First-principles data

Compound; Space group; System; observed; Method; Remark; Result
rock-salt TaC; Fm-3m; +3% uniaxial strain along [001]; unstrained TaC (Fm-3m): volume = 11.04 Å³/atom (diffraction); GGA-PBEsol; -; V/N 11.2 Å³/atom
In4AlAsSb4; P4mm; -; -; GGA-PBEsol; -; E_form 0.09 eV atom⁻¹
ordered Ga0.2Al0.8P; Cm; (001) biaxial strain, ε = -2%; -; GGA-PBEsol; -; "lattice parameter a 12.56 Å; unit cell dimension b 3.787 Å; lattice parameter c 9.495 Å; density 2.772 g/cc; ⟨dNN⟩ 2.341 Å; minimum distance from Al to its nearest neighbors 2.342 Å"
TiSiO4; Cmmm; (001) biaxial strain, ε = +1%; -; rigid-ion Morse (force field); -; frequency of the lowest Γ-point optical mode (negative values denote imaginary frequencies) 85.29 cm-1
Sn2SiGe3; P3m1; +1.5% biaxial (0001) strain at constant perpendicular cell length; -; r²SCAN; -; "strain energy 5.136 meV atom⁻¹; average in-plane normal stress (+ tensile, − compressive) 2.205 GPa"
Sr2LaRuO6; R-3; -; -; LDA; doubtful: it includes the strain energy of another functional's geometry; E_form -2.68 eV atom⁻¹
Rb2PdI6; Fm-3m; +3% uniaxial strain parallel to [111]; unstrained Rb2PdI6 (Fm-3m): a = 11.185 Å (diffraction); GGA-PBEsol; -; "lattice parameter a 11.11 Å; density 5.043 g/cc; ⟨dNN⟩ 2.948 Å; minimum distance from Rb to its nearest neighbors 3.880 Å; maximum first-shell Rb–neighbour separation r_max 3.987 Å; average transverse strain -0.678 %"
PtGe2Te3; Immm; -; -; r²SCAN; -; E_form -0.05 eV atom⁻¹
Hf2ZrS2Se4; -; nanosheet, strained +2% along both in-plane axes; -; r²SCAN; -; IP 6.23 eV
CsCu2Cl3; Cmcm; (001) biaxial strain, ε = +0.8%; -; r²SCAN; -; "strain energy 0.017 meV atom⁻¹; average in-plane normal stress (+ tensile, − compressive) 0.128 GPa"
In2GaSb3; P3m1; (10-10) biaxial strain, ε = +1.5%; -; SevenNet-l3i5 (machine-learned potential); -; "strain energy 2.652 meV atom⁻¹; average in-plane normal stress (+ tensile, − compressive) 0.820 GPa"
AlInGa2Zn2O8; Pm; -1% uniaxial strain parallel to [100]; -; GGA-PBEsol; -; "maximum first-shell O–neighbour separation r_max 2.228 Å; average transverse strain 0.372 %"